- CoFe2S3 in Imm2: r2SCAN meta-GGA V/N 19 Å^3/atom
- Zn2SiAs3 in #44: r2SCAN meta-GGA V/N 22 Å^3/atom
- Mg2HgPo3 in Fdd2: r2SCAN meta-GGA V/N 38 Å^3/atom
- AlAsSe3 in #36: optB88-vdW V/N 25 Å^3/atom
- WSiC2 in #186: r2SCAN meta-GGA V/N 10 Å^3/atom
- Ta2V4O9 in P3c1: r²SCAN+U V/N 11 Å^3/atom
- Ga5V2 in #127: r2SCAN meta-GGA V/N 15 Å^3/atom; vs measured: volume 15.47 Å³/atom (diffraction)
- HfTe2O6 in #148: r²SCAN+rVV10 V/N 18 Å^3/atom
- Sn4P3H in #166: r²SCAN+rVV10 V/N 20 Å^3/atom
- In8Au5Cs2 in #156: r2SCAN meta-GGA V/N 30 Å^3/atom
- Tc2Y in #15: r2SCAN meta-GGA V/N 18 Å^3/atom; vs measured: Tc2Y (P63/mmc): volume 18.43 Å³/atom (diffraction)
- Mn2NiHgO6 in #12: r²SCAN+U V/N 13 Å^3/atom
- CoUC2 in #129: r2SCAN meta-GGA V/N 11 Å^3/atom
- Sn2SbAs3 in #44: r²SCAN+rVV10 V/N 25 Å^3/atom
- BeZn3Si2O8 in #5: r2SCAN meta-GGA V/N 10 Å^3/atom
- HoTa3O6 in P6322: r2SCAN meta-GGA V/N 13 Å^3/atom
- BiSrRbO3 in #198: r2SCAN meta-GGA V/N 22 Å^3/atom
- Sn4Pa in #87: r2SCAN meta-GGA V/N 26 Å^3/atom
- MnReGd2B4 in #11: r2SCAN meta-GGA V/N 13 Å^3/atom
- ThLa3Si8 in #115: r2SCAN meta-GGA V/N 21 Å^3/atom
- NiZn7O8 in #160: r²SCAN+U V/N 12 Å^3/atom
- PbSr3O4 in #217: r2SCAN meta-GGA V/N 17 Å^3/atom
- Mg2Hf2Te4IBr3 in P-3m1: r²SCAN+rVV10 V/N 30 Å^3/atom
- Ni5Mn5Li3Ge5 in #59: r2SCAN meta-GGA V/N 13 Å^3/atom